DFT results

We ran PET-MAD-S 1.6+D3(BJ) (machine-learned potential) on CsLiGeF6 (space group C2) and found that its cell volume per atom is 16 Å³/atom.
We ran r2SCAN+D4+SOC on MgIn2Bi (space group P4/mmm) (remark: doubtful) and found that its density of states within about 0.4 eV of the Fermi energy is 0.416 states/eV per atom.
When CuAu-type CuInS2 is calculated with r²SCAN, the ΔEf is -0.7 eV atom⁻¹. As measured, CuInS2 (I-42d) has a formation enthalpy of -221.7 kJ/mol.
When the (110) surface plane of W2Rh3Zn (space group P4/mmm) (3.9 Å slab) is calculated with PET-MAD-S 1.6 (machine-learned potential), the specific surface energy is 2.8 J/m².
We ran vdW-DF-cx on the point defect H_i^× in Rb2Ba3Cu2Sb2S10 (space group C2/m) (38-atom simulation cell) (remark: doubtful: the run may have ended in a false, metastable or unconverged electronic or spin state) and found that its calculated largest Eg near the Fermi energy is 1.417 eV.
When the (11-20) surface plane of SrSn2As2 (space group R-3m) (4.2 Å slab) is calculated with PBEsol (remark: doubtful), the work function φ is 3.7 eV.
We ran MACE-MPA-0 (machine-learned potential) on Mg2ZrO4 (space group C2/m) and found that its cell volume per atom is 13 Å³/atom.
We ran r²SCAN on the point defect Ti_Pb^× (site 2 of 3) in Pb3Zr2TiO9 (space group P3m1) (30-atom simulation cell) and found that its total magnetic moment per cell is 2 Bohr magnetons.
When the point defect As_Ge in La5Rh2Ge (space group Fmmm) (1/4 substitution) is calculated with PBEsol, the density of states within about 0.4 eV of the Fermi energy is 0.905 states/eV per atom.
We ran r²SCAN on the (100) surface plane of Au3Ge2 (space group P-1) (9.8 Å slab) (remark: doubtful: it includes the strain energy of another functional's geometry) and found that its specific surface energy is 0.7 J/m².
When D019 Fe3Ga (space group P63/mmc) is calculated with MACE-MPA-0 (machine-learned potential), the cell volume per atom is 12 Å³/atom. As measured, Fe3Ga (Pm-3m) has a volume of 12.45 Å³/atom (diffraction).
We ran HSEsol on a 2D slab of NbMoS2Se2 (space group Cm) (N = 2 layers) (remark: doubtful) and found that its work function φ is 5.8 eV.
When half-Heusler ZrNiBi is calculated with r2SCAN+rVV10, the cell volume per atom is 20 Å³/atom.
When Ga8N2AsP3Sb2 (space group C2) is calculated with PET-MAD-S 1.6 (machine-learned potential), the bulk modulus is 82 GPa.
We ran PBEsol on Gd substituting for Ti in C54 TiSi2 (space group Fddd) (1 in 12) and found that its substitutional energy is 2.3 eV.
We ran LDA on the point defect Zn_Cu in Rb2Cu2TiS4 (space group P4_2/mcm) (1/8 substitution) (remark: doubtful: the moment doesn't fit the electron count, so bands are partly filled on this k-mesh) and found that its total magnetic moment per cell is 0.841 Bohr magnetons and its maximum local spin moment is 0.273 Bohr magnetons.
When the (110) surface of Pt5Pd3 (space group P4/mmm) (9.8 Å film) is calculated with r2SCAN+rVV10 (remark: doubtful: it includes the strain energy of another functional's geometry), the specific surface energy is 2.4 J/m².
We ran HSE06 on the point defect C_i^× in La4Pt (space group I4/m) (25-atom supercell, elemental reference states) (remark: doubtful: it includes the strain energy of another functional's geometry) and found that its defect formation enthalpy ΔHf is 0.0 eV.
We ran PBEsol on the (110) surface of CdZnTe2 (space group Pmc21) (3.8 Å film) and found that its E_vac − E_VBM is 5.4 eV.
We ran PBEsol on the (010) surface plane of NaAlSe2 (space group C2/c) (8.8 Å slab) and found that its specific surface energy is 0.1 J/m².
We ran r²SCAN on Pt substituting for Zn in ilmenite-type ZnGeO3 (space group R-3) (1 in 8) and found that its total magnetic moment per cell is 2 Bohr magnetons and its maximum local spin moment is 1.296 Bohr magnetons.
When ordered Zr0.5Ti0.5I2.5Br0.5 (space group Cm) is calculated with r2SCAN+D3(BJ), the density of states within about 0.4 eV of the Fermi energy is 0.322 states/eV per atom, the spin polarization near EF is 48.54 % and the energy of mixing ΔE_mix (reference states: Zr2I5Br and Ti2I5Br, both in space group Amm2) is -11.61 meV per atom.
We ran vdW-DF-cx on damiaoite (PtIn2) (remark: doubtful: the k-mesh, or the interpolation on it, may be too coarse) and found that its density of states within about 0.4 eV of the Fermi energy is 0.422 states/eV per atom.
We ran AM05 on La8As3PSe4 (space group C2) (remark: doubtful: it includes the strain energy of another functional's geometry) and found that its energy of mixing ΔE_mix (reference states: La2AsSe and La2PSe, both in space group C2/c) is 0.483 meV per atom.
We ran HISS+SOC on the (010) surface plane of YScTe3 (space group P2_1/m) (4.2 Å slab) and found that its calculated energy band gap is 2.3 eV.
When the (10-11) surface of Co2Ag (space group P-3m1) (6.7 Å film) is calculated with r²SCAN, the specific surface energy is 1.4 J/m².
We ran LDA on the (10-10) surface of Mg3Ag2Ga4Al2 (space group P-3m1) (7.6 Å film) (remark: doubtful: it includes the strain energy of another functional's geometry) and found that its specific surface energy is 1.2 J/m².
When Ga2S2Te (space group I4_1md) is calculated with vdW-DF-cx, the calculated largest Eg near the Fermi energy is 2.144 eV and the calculated E_gap (HOMO-LUMO) is 2.144 eV.
We ran r²SCAN on a vanadium substitutional on Ta in a sheet of TaTe2 (1/12 substitution) and found that its lattice constant a is 3.712 Å, its out-of-plane distance between the outermost atoms is 3.640 Å, its mean dopant–neighbour distance over the 6 closest atoms is 2.774 Å and its ΔA_atom/A_atom is 0.103 %.
When the point defect V_Hf^× (site 1 of 3) in ordered Hf1.5Zr0.5CN (space group P4mm) (32-atom simulation cell) is calculated with SCAN (remark: doubtful), the density of states within about 0.4 eV of the Fermi energy is 0.217 states/eV per atom.
When Bi substituting for Te in a sheet of WSTe (1 in 12) is calculated with r2SCAN+rVV10 (remark: doubtful), the E_vac − E_VBM is 5.0 eV.
When Fe16IrAu (space group C2/m) is calculated with EV93, the magnetic moment is 2.3 μ_B/atom.